DFT results

Measurements on CuAlO2 (delafossite 3R, R-3m) find a hole mass of 0.6 m_e (single crystal, in the basal plane, 300 K, ARPES). Calculations on orthorhombic copper(I) aluminate (CuAlO$_2$) in Pna2$_1$ with PW91 (remark: doubtful) yield a hole effective mass m$_h$* harmonically averaged over directions of 5.760 m_0.
Calculations on CdI2-type MgI2 in P-3m1 (+2% biaxial strain in the (0001) plane, other dimensions held) with LDA yield a hole effective mass m$_h$* harmonically averaged over directions of 0.516 m_0, a strain energy E$_s$ of 5.528 meV per atom and a mean in-plane stress (negative in compression) of 1.339 GPa.
Calculations on β-Pb$_3$P$_2$O$_8$ (ε$_{biax}$ = +1% in the (11$\bar{2}$0) plane) with LDA (remark: doubtful) yield a hole effective mass m$_h$* harmonically averaged over directions of 1.720 m_0.
With PBEsol, we obtain for RbKHg2F6 in P4/mmm (remark: doubtful) a hole effective mass m$_h$* harmonically averaged over directions of 0.815 m_0.